According to r2SCAN meta-GGA, a neutral Ba vacancy (next to 8 Ba) in Ba3Sr (space group Cmcm) (32-atom cell) has a mean density of states in a window of roughly ±0.4 eV centred on EF of 1.511 states/eV per atom. According to HSE06 hybrid DFT, trigonal Al2InPSb2 (space group P3m1) has a mean atomic volume of 28 Å³/atom. At the vdW-DF-C09 level, the (001) surface plane of monoclinic Ag3Au2Pd2 (space group C2/m) (12.5 Å film) (remark: doubtful: it includes the strain energy of another functional's geometry) shows a surface energy σ of 1.7 J/m2. At the r²SCAN+rVV10 level, the (11-20) surface plane of trigonal CuIn2Ni2 (space group P3m1) (8.4 Å film) shows a vacuum work function of 4.5 eV. According to HSE06 hybrid DFT, the (100) surface plane of orthorhombic InMgNi (space group Pnma) (8.5 Å film) has a theoretical bandgap of 0.0 eV. At the r2SCAN meta-GGA level, a (100) surface slab of GeMn2SiY (about 8 Å thick) (remark: doubtful) shows a vacuum work function of 4.3 eV. According to r2SCAN meta-GGA, Co incorporated on the Ir sublattice (Co(Ir)) in cubic IrMgNbNi (space group F-43m) (1 in 8) has a mean density of states in a window of roughly ±0.4 eV centred on EF of 0.823 states/eV per atom. According to r2SCAN meta-GGA, the (001) surface plane of monoclinic IrO4Sr (space group C2/c) (7.6 Å film) has a vacuum work function of 5.3 eV. According to SevenNet-l3i5 (machine-learned potential), Ta5Au (space group Cmmm) has a θD^el of 156.6 K. According to r2SCAN meta-GGA, cubic Cd3Zr (space group Pm-3m) has a mean atomic volume of 21 Å³/atom. Experiment gives Cd3Zr (P4/mmm) a volume of 20.99 Å³/atom (diffraction). At the HSE12s level, a (110) film of TiPt2Al (about 8 Å thick, with Ga for the outermost Al) shows a net spin moment of 0.3 μ_B/atom. At the r2SCAN meta-GGA level, a neutral Cs self-interstitial (Cs(i)) in cubic CsO6Te2 (space group Fd-3m) (36-atom cell) shows a mean density of states in a window of roughly ±0.4 eV centred on EF of 0.095 states/eV per atom. According to rVV10, orthorhombic BiHf4Ni4Sb3 (space group Fmm2) has a mean atomic volume of 22 Å³/atom. At the vdW-DF2 level, As incorporated on the S sublattice (As(S)) (5-fold site) in monoclinic OS2Y2 (space group P21/c) (1 in 16) shows a total magnetization of the cell of 0.998 μB and a largest local spin magnetic moment μ_spin of 0.280 μB. According to HISS, the (001) surface of Zr2TaGe6 (space group C222) (6.9 Å film) has a theoretical bandgap of 0.0 eV. According to DFT-LDA, Pb incorporated on the As sublattice (Pb(As)) (5-fold site) in monoclinic As5La (space group P21/m) (1 in 30) (remark: doubtful: it includes the strain energy of another functional's geometry) has a substitution energy of 0.5 eV. At the HSE06 hybrid DFT level, the (100) surface plane of orthorhombic CdHgS2 (space group Pna21) (10.8 Å film) shows a theoretical Eg (direct) of 1.813 eV. According to rev-vdW-DF2, a neutral W vacancy (V(W)) (site 3 of 3) in monoclinic NbRu3Ta5W3 (space group Pm) (24-atom cell, from the pure elements) (remark: doubtful: it includes the strain energy of another functional's geometry) has a ΔEf of 2.6 eV. At the HSE06+D3 level, a 2D sheet of rhombohedral Br3Sc (space group R-3) (1 layer) shows a theoretical bandgap of 4.5 eV. In experiments on bulk Br3Sc (R-3), the optical gap is 3.5 eV (p to d band edge, approximate, optical absorption). According to r2SCAN meta-GGA, Si incorporated on the C sublattice (Si(C)) in rhombohedral Br2CY2 (space group R-3m) (1 in 7) (remark: doubtful: it includes the strain energy of another functional's geometry) has a substitution energy of 0.6 eV. At the MS-B86bl level, a (100) film of Y2Ge3N4O3 (about 8 Å thick (on the ordered crystal's own axes), with P for the outermost N) shows an EA of 5.0 eV. At the HLE17 level, a 2D sheet of rhombohedral At2Pb (space group R-3m) (1 layer) shows an EA of 4.5 eV. According to optB86b-vdW, Pd incorporated on the Al sublattice (Pd(Al)) (next to 8 Al and 4 Ti) in tetragonal Al2Ti (space group I41/amd) (1 in 16) (remark: doubtful: it includes the strain energy of another functional's geometry) has a substitution energy of -0.8 eV. At the BEEF-vdW level, the (100) surface of MgZnO2 (space group Pna21) (8.5 Å film) shows an ionisation energy of 5.8 eV.